Crystal & Space group & System & expt. & Method & Remark & Result \\
\hline
cubic Ag$_{2}$O & Pn$\bar{3}$m & - & volume = 17.50 Å³/atom (diffraction) & PET-OMAD-S (machine-learned potential) & - & cell volume per atom 17 Å3/atom \\
RhPt$_{2}$Pd$_{2}$Au$_{3}$ & P2/m & biaxially strained by -2% in the (001) plane & - & DFT (PBE) & - & a-axis length 4.840 Å; unit-cell edge length b 2.771 Å; lattice constant c 9.601 Å; theoretical density 16.98 g/cm3; average nearest-neighbor distance 2.766 Å; shortest Au nearest-neighbour distance 2.771 Å \\
In$_{6}$Sb$_{5}$N & P31m & biaxially strained by -1.2% in the (0001) plane & - & DFT (PBEsol) & - & electronic DOS in a window of about ±0.4 eV centered on the Fermi energy 0.110 states/eV per atom; energy relative to the unstrained structure 2.989 meV atom⁻¹; average of the two in-plane principal stresses (tension taken as positive) -1.272 GPa \\
MgIn2HfO6 & P-3m1 & +0.75% uniaxial strain along [11-20] & - & r2SCAN meta-GGA & doubtful & m$_{h}$* (harmonic average over directions) 1.695 m₀ \\
As$_{3}$GaN$_{4}$ & P3m1 & - & - & PET-MAD-S 1.6 (machine-learned potential) & - & cell volume per atom 17 Å3/atom \\
Ti$_{2}$TaNbRu$_{4}$ & P4/mmm & biaxially strained by +2.4% in the (001) plane & - & DFT (PBEsol) & - & cell volume per atom 15 Å3/atom \\
ZrCd & P4/nmm & - & - & MACE-MPA-0 (machine-learned potential) & - & cell volume per atom 22 Å3/atom \\
Pt$_{3}$ZnO$_{6}$ & Cmmm & under uniaxial strain of +0.5% in the [100] direction & - & PET-OMat-S (machine-learned potential) & - & cell volume per atom 12 Å3/atom \\